tetragonal Ta-W-Zn compound Ta5W4Zn (P4/mmm, No. 123) was studied in GGA-PBEsol, where its mean atomic volume equals 16 Å³ per atom.
Within PET-OMat-S (machine-learned potential), orthorhombic magnesium cadmium zinc telluride MgCdZnTe3 (Imm2, No. 44) is found to have a mean atomic volume of 33 Å³ per atom.
monoclinic rubidium silver sulfide RbAgS3 (C2/c, No. 15) was studied in PET-OMat-S+D3(BJ) (machine-learned potential), where its mean atomic volume equals 26 Å³ per atom.
Within GGA-PBEsol, orthorhombic Be2SbN3 (Cmc2_1, No. 36) is found to have a mean atomic volume of 10 Å³ per atom.
Within r2SCAN meta-GGA, Ba6Sr2Pd (Fm-3m) is found to have a mean atomic volume of 59 Å³ per atom.
Within r2SCAN meta-GGA, hexagonal Zn3Se2Te (P6_3mc, No. 186) is found to have a mean atomic volume of 25 Å³ per atom.
Within HSE06 hybrid DFT, monoclinic Rh-Cu-Al compound Rh2CuAl3 (P2/m, No. 10) is found to have a mean atomic volume of 13 Å³ per atom.
orthorhombic Ca-Y-Zn compound CaYZn4 (Immm, No. 71) was studied in PET-OMat-S (machine-learned potential), where its mean atomic volume equals 21 Å³ per atom.
Within GGA-PBEsol, monoclinic ordered Zr1.25Ti0.75O (Cm, No. 8) is found to have a mean atomic volume of 14 Å³ per atom.
V8MoW3Ni4 (I4/mmm) was studied in GGA-PBEsol, where its mean atomic volume equals 13 Å³ per atom.
In8Al (I4/mmm) was studied in GGA-PBEsol, where its mean atomic volume equals 25 Å³ per atom.
Within HSE06 hybrid DFT, tetragonal K2IClF2 (I4mm, No. 107) is found to have a mean atomic volume of 26 Å³ per atom.
Within vdW-DF3-opt2, orthorhombic YScTi2V2Ir4 (C222, No. 21) is found to have a mean atomic volume of 18 Å³ per atom.
triclinic Au-Cu compound Au13Cu2 (P-1, No. 2) was studied in r2SCAN meta-GGA, where its mean atomic volume equals 17 Å³ per atom.
Ti3Fe2Pd (P4/mmm) was studied in GGA-PBEsol, where its mean atomic volume equals 13 Å³ per atom.
Within GGA-PBEsol, In2Ga3P5 (Imm2) is found to have a mean atomic volume of 22 Å³ per atom.
orthorhombic scandium silicide Sc3Si (Pnma, No. 62) was studied in GGA-PBEsol, where its mean atomic volume equals 21 Å³ per atom.
chalcopyrite MgSnAs2 was studied in HSE06 hybrid DFT, where its mean atomic volume equals 28 Å³ per atom.
monoclinic Cd6SSe4Te (C2, No. 5) was studied in PET-MAD-S 1.6 (machine-learned potential), where its mean atomic volume equals 29 Å³ per atom.
AlIn2GaN4 (I-4) was studied in vdW-DF3-opt1, where its mean atomic volume equals 13 Å³ per atom.
hexagonal V-Ni compound VNi3 (P6_3/mmc, No. 194) was studied in r²SCAN+rVV10, where its mean atomic volume equals 11 Å³ per atom. When VNi3 (I4/mmm) is measured, the volume is 11.14 Å³/atom (diffraction).
trigonal cesium rhodium selenide CsRhSe2 (P-3m1, No. 164) was studied in r²SCAN+D3(BJ)-ATM, where its mean atomic volume equals 25 Å³ per atom.
orthorhombic Sr-Pd-Ga compound SrPdGa4 (Cmcm, No. 63) was studied in HSE06 hybrid DFT, where its mean atomic volume equals 20 Å³ per atom.
orthorhombic ordered Cs0.25Rb0.75BrF (Amm2, No. 38) was studied in r2SCAN meta-GGA, where its mean atomic volume equals 28 Å³ per atom.
tetragonal ordered CoGe0.2Si0.8 (P4/m, No. 83) was studied in r2SCAN meta-GGA, where its mean atomic volume equals 11 Å³ per atom.
Within GGA-PBEsol, rhombohedral Pd3Au3Ag3In5Sn (R3, No. 146) is found to have a mean atomic volume of 20 Å³ per atom.
DyAgSb2 (P4/nmm) was studied in GGA-PBEsol, where its mean atomic volume equals 23 Å³ per atom. As measured, it has a volume of 23.78 Å³/atom (diffraction).
cubic ordered Al0.75Ga0.25As (P-43m, No. 215) was studied in GGA-PBEsol, where its mean atomic volume equals 23 Å³ per atom.
monoclinic yttrium selenide Y2Se3 (C2/c, No. 15) was studied in HSE06 hybrid DFT, where its mean atomic volume equals 29 Å³ per atom.
cubic cesium indium bromide CsInBr3 (Fm-3m, No. 225) was studied in r2SCAN meta-GGA, where its mean atomic volume equals 38 Å³ per atom.
Within GGA-PBEsol, rhombohedral perovskite LaCuO3 is found to have a mean atomic volume of 11 Å³ per atom. Measurements on it find a volume of 11.54 Å³/atom (diffraction).
Within WC, MnFe3Te4 (P-43m) (remark: not the ground state) is found to have a mean atomic volume of 21 Å³ per atom.